DFT results

CAS2 in P-3c1 by MACE-MPA-0 (machine-learned potential) -> volume 13.3 Å³ per atom; vs observed: CaAl2Si2O8 (P-1): volume = 12.86 Å³/atom (diffraction)
titanium orthosilicate in Cmmm by GGA-PBE -> density 4.143 g/cm³, mean distance to the nearest neighbour 1.840 Å, lattice constant a 6.294 Å, lattice constant b 6.360 Å, lattice constant c 2.802 Å, mean distance from the Ti site to its 6 nearest neighbours 1.956 Å
Re2RuPtSi2 in Pmn21, +0.8% biaxial strain in the (010) plane by MACE-MPA-0 (machine-learned potential) -> volume 13.8 Å³ per atom
HfVS4 in P-3m1, -3.6% (0001) biaxial strain by rev-vdW-DF2 (remark: doubtful) -> density of states within about 0.2 eV of the Fermi level 0.326 states/eV per atom, largest spin moment on one atom 0.825 μB, energy relative to the unstrained cell 27.66 meV/atom
ZrTa2 in I4/mmm, +3% uniaxial strain along [001] by EAM (force field) (remark: without LO-TO splitting) -> highest zone-center phonon 178 cm⁻¹
BiSbSe3, sheet, in-plane strain: -2%, biaxial by GGA-PBE -> energy relative to the unstrained cell 6.628 meV/atom, mean in-plane stress, positive in tension -1.841 N/m
Mg3PdNi8 in P-4m2 by EAM (force field) -> elastic constant C44 54.34 GPa
KCaZrBiO6 in F-43m by SevenNet-l3i5 (machine-learned potential) -> lowest optical phonon at the zone centre (negative if imaginary) -188.7 cm⁻¹
CdPtAs2 in R3m by PET-MAD-S 1.6 (machine-learned potential) -> elastic constant C11 83.80 GPa, elastic constant C12 99.22 GPa, elastic constant C13 60.95 GPa, elastic constant C33 80.26 GPa, elastic constant C44 -35.86 GPa
SbGaSe2Te, sheet, in-plane strain: +1%, biaxial by LDA -> energy relative to the unstrained cell 1.514 meV/atom, mean in-plane stress, positive in tension 0.990 N/m
In5BN6 in P3m1 by SevenNet-0 (machine-learned potential) -> lowest optical phonon at the zone centre (negative if imaginary) -266.7 cm⁻¹
ordered W0.5Mo0.5Co3 in P-6m2 by EAM (force field) (remark: without LO-TO splitting) -> highest zone-center phonon 294 cm⁻¹
Ag3Zn3Sn2 in Pmm2 by GGA-PBE -> volume 19.5 Å³ per atom
rock-salt ScSb in Fm-3m by optB88-vdW -> calculated band gap 0.00 eV
LaY in R3m, -0.5% (0001) biaxial strain by LDA -> density of states within about 0.2 eV of the Fermi level 1.359 states/eV per atom, energy relative to the unstrained cell 0.382 meV/atom, mean in-plane stress, positive in tension -0.425 GPa
Sc3BN4 in Cmc21 by r2SCAN0 -> calculated band gap 2.84 eV